Simulation summary

Formula  Space group  Case  Method  Remark  Result  measured
chalcopyrite copper thiogallate  -  -  DFT (LDA)  -  volume 18.0 Å³/atom  volume = 18.75 Å³/atom (diffraction)
strontium silver lead sulfide (SrAg2PbS4)  #121  -  DFT (LDA)  -  lowest optical phonon at the zone centre (negative if imaginary) 35.35 cm⁻¹  -
LaNiCuSi  P63mc  -  PET-OMat-S (machine-learned potential)  -  elastic constant C44 22.44 GPa; Poisson's ratio (Hill average) 0.333; longitudinal speed of sound in a polycrystal 4.636 km/s; transverse speed of sound in a polycrystal 2.319 km/s; elastic Debye temperature 294.5 K  -
Rh2PtAl  P4/mmm  -  r2SCAN+SOC  -  energy of formation -0.58 eV/atom  -
iridium silicide (Ir2Si)  #225  -  MACE-MPA-0 (machine-learned potential)  -  longitudinal speed of sound in a polycrystal 4.816 km/s; transverse speed of sound in a polycrystal 2.487 km/s; elastic Debye temperature 335.6 K  -
Cs2KZrOH5  I4mm  -  DFT-PBEsol  -  lowest optical phonon at the zone centre (negative if imaginary) -100.9 cm⁻¹; mean electronic relative permittivity 3.337; long-wavelength refractive index (mean over directions) 1.827; birefringence (extraordinary less ordinary index) 0.003  -
ordered Ba0.5Ca0.5S  #166  +1.6% isotropic strain within the (0001) plane  WC  -  energy relative to the unstrained cell 3.599 meV/atom; mean in-plane stress, positive in tension 1.327 GPa  -
VPbO2  R-3m  +2% uniaxial strain along [1-100]  DFT-r2SCAN  doubtful  energy relative to the unstrained cell -15.45 meV/atom  -
intermetallic Ti2NbNi  #65  -  DFT-r2SCAN  -  volume 15.3 Å³/atom  -
Rb2CdCl2Br2  #139  -  DFT-r2SCAN  without LO-TO splitting  top optical phonon 241 cm-1  -
gallium aluminum phosphide (GaAl2P3)  #71  in the GaAl2As3 lattice  DFT-HSE06  -  lowest optical phonon at the zone centre (negative if imaginary) -74.96 cm⁻¹  -
cupric selenide (CuSe)  #59  in the CuTe lattice  HSE06+D3(BJ)  -  computed band gap 0.00 eV  -